At the DFT (r2SCAN) level, 2H-copper aluminum oxide (P6_3/mmc) shows a computed bandgap of 2.26 eV.

According to DFT-LDA, rutile tin dioxide (uniaxial strain ∥ [001]: -1%) has an atomic volume of 12.2 Å3/atom. Experiment gives unstrained SnO2 (P42/mnm) a volume of 11.92 Å³/atom (diffraction).

According to PBE+U, tetragonal EuLaB12 (P4/mmm) has an enthalpy of formation of -0.51 eV per atom.

According to DFT (PBE), cubic AgLi (Pm-3m) (in the AgMg lattice) has a bulk elastic modulus of 21 GPa.

At the SevenNet-l3i5 (machine-learned potential) level, rhombohedral Hg3Al2S6 (R3) shows a frequency of the lowest Γ-point optical mode (negative values denote imaginary frequencies) of 23.35 cm^-1.

At the DFT-LDA level, CsCl-type AuZn (remark: without LO-TO splitting) shows a highest-frequency Γ mode without LO–TO splitting of 149 cm^-1.

At the DFT (PBEsol) level, orthorhombic CdZn3O4 (Amm2) (remark: doubtful: the gap is so narrow that the bands may be inverted) shows an effective mass of electrons of 0.09 mₑ.

At the DFT (PBEsol) level, NiAs-type magnesium telluride (P6_3/mmc) shows a mass density of 4.894 g/cm3, an average nearest-neighbor distance ⟨dNN⟩ of 2.954 Å, a cell length a of 4.181 Å, a lattice constant c of 6.811 Å and a shortest Mg nearest-neighbor distance of 2.954 Å. When MgTe (wurtzite, P63mc) is measured, the density is 3.85 g/cm³.

According to DFT (PBEsol), bcc copper has an atomic volume of 11.5 Å3/atom. Measurements on Cu (Fm-3m) find a volume of 11.83 Å³/atom (diffraction).

At the DFT (PBE) level, tetragonal silver cobalt oxide (P4/mmm) (remark: not the ground state) shows a near-Fermi-level density of states (DOS, window half-width ≈ 0.2 eV) of 0.929 states/eV per atom, a mean Fermi velocity ⟨vF⟩ of 2.498 10⁵ m/s, a spin polarization ratio near the Fermi energy of -60.70 %, a highest spin magnetic moment among all atomic sites of 2.598 μ_B and a relative energy E_rel (reference: R-3m structure) of 521.1 meV/atom.

At the GFN1-xTB (tight binding) level, a two-dimensional structure of niobium diselenide (isotropic in-plane strain of +1.5%) shows a near-Fermi-level density of states (DOS, window half-width ≈ 0.2 eV) of 1.598 states/eV per atom, an E(ε) − E(0) of 2.559 meV/atom and an average in-plane stress σ2D (+ tensile, − compressive) of 0.828 N/m.

At the PET-OMat-S (machine-learned potential) level, orthorhombic PtGe2Te3 (Immm) shows an atomic volume of 24.8 Å3/atom.

According to DFT-LDA, tetragonal Ge2ZrTiO6 (P4mm) has a computed Eg^dir of 2.313 eV.

At the MACE-MPA-0 (machine-learned potential) level, rhombohedral Ti4FeIr2Ni (R-3m) shows an atomic volume of 14.4 Å3/atom.

At the PBE+D3(BJ) level, orthorhombic CuBiSe2 (Pmmn) ((010)-plane biaxial strain: +1.6%) shows an atomic volume of 23.3 Å3/atom.

According to DFT (PBEsol), cubic niobium phosphide (Fm-3m) has an atomic volume of 15.8 Å3/atom.

At the PBE+D3(BJ) level, tetragonal Pd3Bi2AlI2 (I-4m2) (4.5 GPa) shows a cell length a of 3.666 Å, a lattice constant c of 27.12 Å, a mass density of 9.277 g/cm3, an average nearest-neighbor distance ⟨dNN⟩ of 2.788 Å, a shortest I–neighbor distance in the first coordination shell of 3.063 Å and a first-shell I bond distance (max.) of 3.063 Å.

At the PBEsol+D3 level, rhombohedral indium monoselenide (1.5 GPa) shows an atomic volume of 26.7 Å3/atom.

According to AM05, cubic perovskite silver tantalate has an atomic volume of 12.4 Å3/atom. When AgTaO3 (R3c) is measured, the volume is 12.10 Å³/atom (diffraction).

At the DFT-LDA level, orthorhombic HCrO2 (Cmcm) shows an enthalpy of formation of -1.85 eV per atom. As measured, Cr2O3(H2O) (phase not stated) has a formation enthalpy of -360 kcal/mol (298 K).

At the rev-vdW-DF2 level, monoclinic AlBN2 (Cm) (8 GPa) shows a cell length a of 12.70 Å, a b-axis lattice constant of 2.684 Å, a lattice constant c of 7.475 Å, a mass density of 2.949 g/cm3, an average nearest-neighbor distance ⟨dNN⟩ of 1.563 Å and a shortest B–neighbor distance in the first coordination shell of 1.446 Å.

At the DFT (PBE) level, rhombohedral MnFe4 (R-3m) (remark: doubtful) shows a computed bandgap of 0.00 eV.

At the PBE+D3(BJ) level, rhombohedral CdGeS3 (R3m) (in the ZnGeS3 lattice) shows an average nearest-neighbor distance ⟨dNN⟩ of 2.481 Å and an average Cd-site bond length (3 nearest neighbors) of 2.504 Å.

According to SevenNet-l3i5 (machine-learned potential), trigonal RuMoN2 (P3m1) has an enthalpy of formation of 0.08 eV per atom.

According to DFT (r2SCAN), a two-dimensional structure of copper gallium telluride (remark: doubtful) has a work function φ of 5.38 eV.

According to HSE06@PBE, orthorhombic barium chloride (Pnma) has a computed bandgap of 6.47 eV.

At the GFN1-xTB (tight binding) level, B2NP (R3m) (+1.5% biaxial strain in the (0001) plane, other dimensions held) (remark: without LO-TO splitting) shows a highest-frequency Γ mode without LO–TO splitting of 934 cm^-1.

At the DFT (PBEsol) level, rhombohedral ScIn2AlO6 (R3) (ordered, space group R3, 46% unlike pairs) shows a mass density of 5.860 g/cm3, an average nearest-neighbor distance ⟨dNN⟩ of 1.989 Å, a cell length a of 5.276 Å and a lattice constant c of 28.04 Å.

According to r2SCAN+D3(BJ), rhombohedral Sn2PbSi (R3m) (uniaxial strain ∥ [0001]: +2%) has a near-Fermi-level density of states (DOS, window half-width ≈ 0.2 eV) of 0.102 states/eV per atom.

According to LAK, PbSiGe2 (R3m) (on the lattice of SnSiGe2) has a near-Fermi-level density of states (DOS, window half-width ≈ 0.2 eV) of 0.070 states/eV per atom.

According to HSE06@PBE, orthorhombic Li2PbO2 (P2_12_12_1) has a computed Eg^dir of 2.904 eV.

According to DFT (r2SCAN), monoclinic Sn3PtSe8 (C2/m) has an effective mass of electrons of 0.36 mₑ.